Calculated properties

formula; space group; system; method; remark; result; measured
ordered Ge0.1Sn0.9; R3m; -; DFT (LDA); -; volume per atom 32.7 A^3/atom; -
Pt3NiSi4; Pmc21; biaxially strained by -1.5% in the (001) plane; DFT-PBE; -; volume per atom 14.4 A^3/atom; -
ScZn4; I4/mmm; -; PET-MAD-S 1.6 (machine-learned potential); -; lowest zone-center optical phonon frequency (negative if imaginary) 22.74 1/cm; -
InYAl2N4; P-42m; -; DFT-r2SCAN; -; volume per atom 13.4 A^3/atom; -
molybdenum (Mo); -; -; WC; -; "average DOS within approximately ±0.2 eV of the Fermi level 0.615 states/eV per atom; ⟨v_F⟩ 8.008 10⁵ m/s; polycrystalline shear modulus in the Voigt-Reuss-Hill approximation 124.2 GPa; Young's modulus E in the Hill approximation 324.3 GPa; elastic constant C11 490.2 GPa; elastic constant C12 171.7 GPa"; shear modulus = 122 GPa (298 K), Young's modulus = 320 GPa (fiber), C11 = 464.8 GPa (298 K, ultrasonic pulse superposition), C12 = 172 GPa (cubic, single crystal, 298 K, adiabatic)
W2MoReSe8; P3m1; under 6 GPa pressure; DFT-PBE; -; "average DOS within approximately ±0.4 eV of the Fermi level 0.241 states/eV per atom; largest on-site spin moment 0.000 μ_B"; -
In3PAs2; P3m1; -; PET-OMAD-S (machine-learned potential); -; heat of formation -0.19 eV atom⁻¹; -
VMnNiSi; F-43m; under 16 GPa pressure; MACE-MPA-0 (machine-learned potential); -; volume per atom 10.6 A^3/atom; -
MgSiO3; R3c; +1.5% uniaxial strain along [0001]; HSE06@PBE; -; theoretical bandgap 6.78 eV; unstrained MgSiO3 (enstatite, Pbca): band gap = 8.8 eV (300 K, normal-incidence specular reflectance)
Pt5Co4Pd; P4/m; -; EAM (force field); -; volume per atom 13.2 A^3/atom; -
Hf3Sn3N8; R-3m; -; PET-OMat-S (machine-learned potential); -; volume per atom 13.6 A^3/atom; -
FeCoSn2; P2/m; -; MACE-MPA-0 (machine-learned potential); -; volume per atom 17.4 A^3/atom; -
14H-carborundum; -; -0.8% axial strain in the [1-100] direction; r²SCAN+D3(BJ); -; theoretical minimum direct band gap 3.322 eV; unstrained SiC (cubic, F-43m): smallest direct gap = 6.0 eV (300 K)
ordered InAl0.5Ga0.5O3; R3; biaxially strained by +2.4% in the (0001) plane; DFT-PBE; -; "a 5.417 angstrom; unit-cell parameter c 13.68 angstrom; crystal density 6.051 g/cm³; average nearest-neighbour interatomic distance 2.020 angstrom; smallest first-neighbour distance of indium 2.131 angstrom; maximum first-shell bond length around indium 2.343 angstrom"; -
Pb2SSe; P4/nmm; -0.75% biaxial strain in the (001) plane; DFT-HSE06; -; theoretical bandgap 0.78 eV; unstrained PbS0.5Se0.5 (alloy, Fm-3m): band gap = 0.33 eV (300 K)
Ge3Si; P-4m2; -3% biaxial strain in the (100) plane, other dimensions held; GFN1-xTB (tight binding); -; theoretical bandgap 0.00 eV; -
ordered Zr0.75Ti0.25S2; Amm2; under 1.5 GPa pressure; DFT (LDA); -; theoretical minimum direct band gap 0.445 eV; -
Mg3ZnO4; Cmmm; -; DFT-PBE; without LO-TO splitting; highest Γ-point phonon frequency 546 1/cm; -
ZrSiC2; P63mc; -; SevenNet-0 (machine-learned potential); -; "elastic constant C44 41.33 GPa; polycrystalline Poisson's ratio ν (Hill average) 0.349; longitudinal sound speed in the polycrystalline material 7.725 km s⁻¹; polycrystalline shear wave velocity 3.723 km s⁻¹; Debye temperature from elastic constants 524.7 K"; -
CsCl-type InSe; Pm-3m; -; DFT-PBE; -; heat of formation -0.20 eV atom⁻¹; InSe (R3m): formation enthalpy = -118 kJ/mol (at 298 K)
tungsten mononitride (WN); P63/mmc; -; DFT-r2SCAN; -; "elastic constant C13 313.8 GPa; elastic constant C33 499.2 GPa; elastic constant C44 86.55 GPa; polycrystalline Poisson's ratio ν (Hill average) 0.360; longitudinal sound speed in the polycrystalline material 5.822 km s⁻¹; polycrystalline shear wave velocity 2.724 km s⁻¹"; -
ordered In0.5GaAl0.5O3; R3; ε_biax = +1% in the (0001) plane, all other strains zero; PW91; -; electron effective mass m* 0.21 m_e; -
MgH2O2; -; two-dimensional structure; PBEsol+U; -; electron effective mass m* 0.73 m_e; -
MoPb2; P6222; -; PET-MAD-S 1.6 (machine-learned potential); -; volume per atom 22.1 A^3/atom; -
cubic perovskite rubidium calcium trifluoride; -; -; DFT (LDA); -; "polycrystalline shear modulus in the Voigt-Reuss-Hill approximation 31.37 GPa; Young's modulus E in the Hill approximation 80.90 GPa; elastic constant C11 143.0 GPa; elastic constant C12 24.60 GPa; elastic constant C44 19.91 GPa"; shear modulus = 27.28 GPa (cubic perovskite, 298 K, Hill average of measured single-crystal elastic constants, ultrasonic pulse)
Mg4CdZnO6; P2/m; -; DFT-PBEsol; without LO-TO splitting; highest Γ-point phonon frequency 608 1/cm; -
HfWMo2N4; P2/m; -; revPBE; -; volume per atom 10.7 A^3/atom; -
TaPtS4; -; sheet, +3% biaxial strain in its plane; PET-MAD-S 1.6 (machine-learned potential); -; "energy relative to the unstrained structure 15.22 meV per atom; mean normal membrane stress (tension positive) 2.182 N/m"; -
B2 CdAu; -; -; DFT (LDA); -; "average DOS within approximately ±0.2 eV of the Fermi level 0.248 states/eV per atom; ⟨v_F⟩ 15.33 10⁵ m/s"; -
Sn3GeSi2N8; Pm; -0.75% biaxial strain in the (001) plane; SevenNet-0 (machine-learned potential); -; "energy relative to the unstrained structure 0.829 meV per atom; ⟨σ_∥⟩ (tension positive) -1.256 GPa"; -
PbNdZnTaO6; F-43m; -; DFT-PBE; -; "a 8.066 angstrom; crystal density 8.780 g/cm³; average nearest-neighbour interatomic distance 2.162 angstrom; smallest first-neighbour distance of oxygen 1.980 angstrom; maximum first-shell bond length around oxygen 2.053 angstrom"; -
ordered Sc0.5In0.5N; P4/mmm; +1.5% axial strain in the [001] direction; MS2; -; electron effective mass m* 0.10 m_e; -